compound; symmetry; case; theory; remark; result; experimental value
TaTiN2; Imm2; Imm2 order with 75% unlike pairs; MACE-MPA-0 (machine-learned potential); -; atomic volume 10.3 A^3/atom; -
FePtNi2; P-6m2; -1.2% [1-100] uniaxial strain; AM05; -; "near-Fermi-level density of states (DOS, window half-width ≈ 0.2 eV) 1.065 states/eV per atom; avg. Fermi velocity vF 2.968 10⁵ m/s; spin polarization near the Fermi level -63.03 %; largest local spin magnetic moment μ_spin 2.654 Bohr magnetons"; -
ordered PbS0.5Se0.5; C2/m; -; DFT (LDA); doubtful: the gap is so narrow that the bands may be inverted; effective mass of electrons 0.11 m0; -
CaCu5-type LaCo5; P6/mmm; -; DFT-PBEsol; -; "near-Fermi-level density of states (DOS, window half-width ≈ 0.2 eV) 1.590 states/eV per atom; spin polarization near the Fermi level -79.38 %; largest local spin magnetic moment μ_spin 1.439 Bohr magnetons"; ordered moment 1.76 μB (for Co, 293 K, time-of-flight neutron powder diffraction)
SrPbTi2O6; I-42m; -; DFT-PBEsol; -; atomic volume 11.9 A^3/atom; -
InSc5Al2N8; I-4m2; -; DFT-PBEsol; -; effective mass of electrons 0.35 m0; -
EuAl2Si2; P-3m1; in the unit cell of CaAl2Si2; DFT-PBE; -; theoretical electronic band gap 0.00 eV; -
Ru5Mo; P-3m1; -; DFT-PBEsol; -; theoretical electronic band gap 0.00 eV; -